Computed values

RbNaSc2O4 (P2/m) by r2SCAN+rVV10 -> V/N 13.4 A^3/atom
AgIn2SbBr6 (Fm-3m) by r2SCAN+rVV10 -> V/N 33.1 A^3/atom
InSn2Br5 (P21/c) by r2SCAN+rVV10 -> V/N 31.1 A^3/atom
NbZn<sub>2</sub>Ga (P4/mmm) by r2SCAN -> V/N 15.0 A^3/atom
sodium niobium telluride (NaNbTe2) (P-6m2) by r2SCAN+rVV10 -> V/N 25.3 A^3/atom
SnSe (Ama2) by r2SCAN+rVV10 -> V/N 26.9 A^3/atom [measured: SnSe (Fm-3m): volume = 27.27 Å³/atom (diffraction)]
MgReN<sub>3</sub> (Cc) by r2SCAN -> V/N 18.0 A^3/atom
Ta<sub>3</sub>Re<sub>3</sub>Si<sub>2</sub>B (P-62m) by r2SCAN -> V/N 13.9 A^3/atom
Rb<sub>2</sub>HfAs<sub>2</sub> (Ibam) by r2SCAN+rVV10 -> V/N 35.6 A^3/atom
RbScSi (P4/nmm) by r2SCAN -> V/N 31.8 A^3/atom
CoSc(BO<sub>3</sub>)<sub>2</sub> (R32) by r2SCAN+rVV10 -> V/N 8.8 A^3/atom
NaTiSb (P4/nmm) by PBE -> V/N 24.9 A^3/atom